Calculated properties

B3CsGeO7 (Pna21)
functional: LAK
volume: 14 Å³ per atom
measured: volume 13.69 Å³/atom (293 K, diffraction)

CdSb (Pbca)
functional: HSE06+D3
volume: 28 Å³ per atom
measured: volume 28.46 Å³/atom (diffraction)

Cu2RbS4V (Ama2)
functional: DFT (PBEsol)
lattice constant a: 7.308 Å
lattice constant b: 18.103 Å
lattice constant c: 5.338 Å
measured: a = 7.382, b = 18.187, c = 5.413 Å (293 K, diffraction, on the paper's own axes)

BaEr2CuO5 (Pnma)
functional: BLYP
remark: in its own antiferromagnetic order; 4f moments left out
magnetic moment: 0.0 μB per atom

β-NaFeO2-type GeN2Zn
functional: BEEF-vdW
lattice constant a: 5.528 Å
lattice constant b: 6.519 Å
lattice constant c: 5.267 Å
measured: a = 5.454, b = 6.441, c = 5.194 Å (diffraction, on the paper's own axes)

GaS9SbSm4 (Aea2)
functional: r2SCAN-L
volume: 23 Å³ per atom
measured: volume 22.52 Å³/atom (293 K, diffraction)

calciotantite (CaO11Ta4), structure relaxed at the r²SCAN level
functional: evGW0
calculated least direct gap: 5.81 eV
measured: band gap 4.5 eV (optical transmission)

NbCo3 (P63mc)
functional: revPBE
formation energy: -0.1 eV per atom
measured: NbCo3 (phase not stated): formation enthalpy -14.1 kcal/mol (298 K)